Calculated properties

HSE06 predicts that antifluorite magnesium silicide has a calculated band gap of 0.57 eV. Experimentally, Mg2Si (Fm-3m) has a band gap of 0.77 eV (antifluorite, 0 K).
r²SCAN gives trigonal WSnBaO6 [P312] a calculated band gap of 2.89 eV.
PET-OMat-S+D3(BJ) (machine-learned potential) gives trigonal ordered K0.5Li2.5Bi [P3m1] a formation energy of -0.47 eV/atom.
rSCAN predicts that rhombohedral CuSr [R-3m] has a volume of 31.5 Å³/atom.
PET-MAD-S 1.6 (machine-learned potential) predicts that tetragonal Al2SrPo4 [I422] has a shear modulus (Hill average) of 13.61 GPa, a Young's modulus (Hill average) of 34.42 GPa, an elastic constant C11 of 31.56 GPa, an elastic constant C12 of 19.47 GPa, an elastic constant C13 of 15.39 GPa and an elastic constant C33 of 62.41 GPa.
CHGNet 0.3.0 (machine-learned potential) predicts that TaAu5 [C2/m] (+3% biaxial strain in the (001) plane, other dimensions held) (remark: doubtful: it relaxed to a cell whose proportions differ from the given one's by over 8%) has an energy relative to the unstrained cell of 12.57 meV/atom and a mean in-plane stress, positive in tension of 2.823 GPa.
HSE06+D3 gives YFI2 [P63/mmc] (-1.5% biaxial strain in the (11-20) plane) a calculated band gap of 3.51 eV.
RS-DDH gives monoclinic Pb5SrTe6 [C2/m] (pressurized to 1.5 GPa) a calculated band gap of 1.33 eV.
GGA-PBEsol predicts that In2TaNbO8 [P2] (-1.5% biaxial strain in the (010) plane) (remark: without LO-TO splitting) has a highest zone-center phonon of 809 cm-1.
r²SCAN+rVV10 predicts that rhombohedral boron nitride (+2% equibiaxial strain in (0001)) (remark: without LO-TO splitting) has a highest zone-center phonon of 1256 cm-1. In experiments on unstrained BN (rhombohedral, ABC stacking, R3m), the highest zone-centre phonon is 1366 cm⁻¹ (powder, Raman spectroscopy).
PET-OMAD-S (machine-learned potential) predicts that triclinic Ag2PbSiS3Se [P1] (remark: without LO-TO splitting) has a highest zone-center phonon of 494 cm-1.
PET-OMat-S+D3(BJ) (machine-learned potential) predicts that double perovskite strontium aluminum tantalate [Fm-3m] has a volume of 11.9 Å³/atom.
r²SCAN predicts that ZrTiVO [Immm] has a density of states within about 0.4 eV of the Fermi level of 0.733 states/eV per atom, a shear modulus (Hill average) of 72.69 GPa, a Young's modulus (Hill average) of 190.8 GPa, a highest zone-centre vibration of the computed cell of 506.8 cm⁻¹, an energy of mixing from ZrTi2O and ZrV2O in the Cmmm structure of 5.678 meV/atom and a Poisson's ratio (Hill average) of 0.313.
optB88-vdW gives rhombohedral ZnLiH3 [R-3c] an electron effective mass of 0.47 m_e.
rev-vdW-DF2 gives hexagonal zinc sulfide [P6222] a density of 4.541 g/cm³, a lattice constant a of 3.775 Å, a lattice constant c of 8.664 Å and a mean distance from the Zn site to its 2 nearest neighbours of 2.376 Å. When ZnS (phase not stated) is measured, the density is 4.04 g/cm³.
LDA predicts that monoclinic ordered Zr0.5Ti0.5V5 [C2/m] (remark: doubtful: it includes the strain energy of another functional's geometry) has an energy of mixing from TiV5 and ZrV5 in the Cmmm structure of 3.466 meV/atom.